DFT results

crystal	symmetry	system	functional	remark	result	lab value
As1 Ga3 P1 Sb1	P3m1, #156	(11-20) surface plane, 8.2 Å film	PBE	-	mean distance to the nearest neighbour 2.454 Å; distance between the film's outermost nuclei 7.312 Å; shortest distance between two atoms 2.353 Å	-
Ti2Sn	P63/mmc	(11-20) surface, 7.0 Å film	PBE	-	work function 3.96 eV	-
Bi2 Pb2 Te5	Cm, #8	(010) surface plane, 6.3 Å film	PBE	-	calculated band gap 0.98 eV	-
NaCl-type NaBr	-	(110) surface plane, 8.4 Å film	PBEsol	-	electron affinity 2.34 eV	NaBr (Fm-3m): electron affinity 0.4 eV (experimental parameter quoted from the review by Poole et al.)
Pb1 Se1	Cmcm, #63	two-dimensional (2D) nanosheet, 3 layers	rev-vdW-DF2	-	ionization energy 4.64 eV	-
ordered In0.75Ga0.25P	Pm, #6	-	r²SCAN	-	mean distance from In to its 4 nearest neighbours 2.545 Å	-
ordered GeS0.2Te0.8	Cm, #8	-	GLLB-SC	-	calculated band gap 0.65 eV	-
Hg1 Mg3 S2 Se2	P1, #1	-	PET-OMat-S+D3(BJ) (machine-learned potential)	-	volume 24.8 Å³/atom	-
Pt1 Y2 Zn1	P4/mmm, #123	(110) surface plane, 10.1 Å film	PBE	-	work function 3.35 eV	-
SnGe15	P3m1	Sb substituting for Ge (site 5 of 15), 1 in 45	r²SCAN	-	substitution energy 0.81 eV	-
C1 Hf1	P6_3/mmc, #194	neutral Cu_i defect, 32-atom cell	PBE	-	density of states within about 0.4 eV of the Fermi level 0.113 states/eV per atom	-
Si2 Sn1	P3m1, #156	-	PBE+D3(BJ)	-	calculated gap between filled and empty levels 0.114 eV	-
Al2 Co1 Pt1 Ru2	P4mm, #99	(110) surface plane, 6.2 Å film	PET-OMat-S (machine-learned potential)	-	surface energy 1.86 J/m2	-
rhombohedral GeTe	-	(11-20) surface plane, 4.2 Å film	PBE	-	mean distance to the nearest neighbour 2.801 Å; distance between the film's outermost nuclei 2.203 Å; shortest distance between two atoms 2.801 Å	-
Ir1 Te2	C2/m, #12	(001) surface plane, 8.8 Å film	PBEsol	-	density of states within about 0.2 eV of the Fermi level 0.315 states/eV per atom	-
As3 B1 Ga2	Imm2, #44	(100) surface plane, 7.6 Å film	PET-OMat-S (machine-learned potential)	-	surface energy 0.54 J/m2	-
ordered GaSe0.5S0.5	P-6m2, #187	-	r2SCAN+D3(BJ)	-	lattice constant a 3.666 Å; lattice constant c 15.84 Å	-
Hf1 Se1 Si1	P4/nmm, #129	(100) surface plane, 7.2 Å film	r²SCAN	-	surface energy 1.57 J/m2	-
Cu1 O2 Sn1	P4mm, #99	two-dimensional (2D) nanosheet, 1 layer	PBE+D3(BJ)	doubtful	work function 5.17 eV	-
Li1 Sb1 Se2	P4/nmm, #129	-	PBE+D3	-	formation energy -0.65 eV/atom	-
C4 V1 Zr3	Pm-3m, #221	Ta_V defect, 1 in 4	rev-vdW-DF2	-	density of states within about 0.4 eV of the Fermi level 0.358 states/eV per atom	-
Al1 In1 N10 Sc8	P4/m, #83	-	MACE-MPA-0 (machine-learned potential)	-	shear modulus (Hill average) 145.7 GPa; Young's modulus (Hill average) 351.7 GPa; highest zone-centre vibration of the computed cell 603.2 cm⁻¹; energy of mixing from Sc4InN5 and Sc4AlN5 in the I4/m structure 7.488 meV/atom; Poisson's ratio (Hill average) 0.207; longitudinal speed of sound in a polycrystal 9.148 km/s	-
Cu2 Ga1 In1 O4	P-3m1, #164	Hg_Ga defect, 1 in 4	PBEsol	-	substitution energy 4.24 eV	-
WMo2	Cmmm	(010) surface, 6.7 Å film	PBEsol	-	mean distance to the nearest neighbour 2.653 Å; distance between the film's outermost nuclei 4.303 Å; shortest distance between two atoms 2.644 Å	-
Cr1 N1	P-6m2, #187	(11-20) surface plane, 8.0 Å film	PBE	-	mean distance to the nearest neighbour 1.965 Å; distance between the film's outermost nuclei 6.676 Å; shortest distance between two atoms 1.894 Å	-
zinc-blende ZnS	F-43m	(110) surface, 9.6 Å film	Stillinger-Weber (force field)	-	surface energy 1.19 J/m2	-
Mg2GeSiN4	I-4	neutral Si vacancy, 40-atom cell	revTPSS	-	net spin moment of the cell 4 μB; largest spin moment on one atom 0.554 μB	-
γ-Ge3N4	Fd-3m, #227	-	r2SCAN+D3(BJ)-ATM	-	volume 9.8 Å³/atom	-
K2NiF6	Fm-3m	-	PBE	-	formation energy -2.23 eV/atom	formation enthalpy -1963 kJ/mol (at 298 K, by solution calorimetry)
C1 Hf1 N1 Ti1	P4/mmm, #123	-	PBEsol	-	lattice constant a 3.152 Å; lattice constant c 4.369 Å	-
N6 Nb1 Ta2 V3	P-6, #174	-	PET-MAD-S 1.6 (machine-learned potential)	-	volume 10.5 Å³/atom	-
Cu2Sb-type MnAlGe	P4/nmm, #129	-	LDA	doubtful: it includes the strain energy of another functional's geometry	formation energy -0.20 eV/atom	-